DFT results

We ran DFT (LDA) on CoFe2Ni2Pd3 (Pmmm, orthorhombic) (-1.5% isotropic strain within the (100) plane) (remark: doubtful) and found that its electronic DOS in a window of about ±0.2 eV centered on the Fermi energy is 0.721 states/eV per atom.
When SnGe (P63/mmc) is calculated with DFT-PBEsol (remark: doubtful), the electronic DOS in a window of about ±0.2 eV centered on the Fermi energy is 0.495 states/eV per atom.
We ran DFT-PBEsol on α-germanium monotelluride (external pressure of 6 GPa) and found that its ΔV/V0 is -9.724 %.
When rocksalt scandium mononitride (Fm-3m, cubic) (+1.5% isotropic strain within the (001) plane) is calculated with DFT-PBEsol (remark: without LO-TO splitting), the highest-frequency Γ mode without LO–TO splitting is 334 cm^-1. In the lab, ScN (Fm-3m) shows a highest zone-centre phonon of 340.7 cm⁻¹ (film, spectroscopic ellipsometry).
We ran LAK on layered hexagonal aluminum nitride (external pressure of 10 GPa) and found that its V/N is 9.4 Å^3/atom. Experiment gives AlN (P63mc) at ambient pressure a volume of 10.43 Å³/atom (diffraction).
When AlNbO4 (aluminium niobate) (P-421m, tetragonal) is calculated with hybrid DFT (HSE06), the calculated band-gap energy is 4.12 eV.
When VNbO4 (P21/c) (spins ferromagnetic) is calculated with DFT-PBEsol, the electronic DOS in a window of about ±0.4 eV centered on the Fermi energy is 0.448 states/eV per atom, the DOS spin polarization near EF is 79.16 % and the highest spin magnetic moment among all atomic sites is 1.364 Bohr magnetons.
When AlBiO3 (R3m, rhombohedral) ((0001) in-plane biaxial strain of -3%, no out-of-plane cell relaxation) is calculated with DFT-PBE, the direction-averaged hole mass mh (harmonic mean) is 1.426 m_0, the strain energy is 26.16 meV/atom and the average of the two in-plane principal stresses (tension taken as positive) is -12.53 GPa.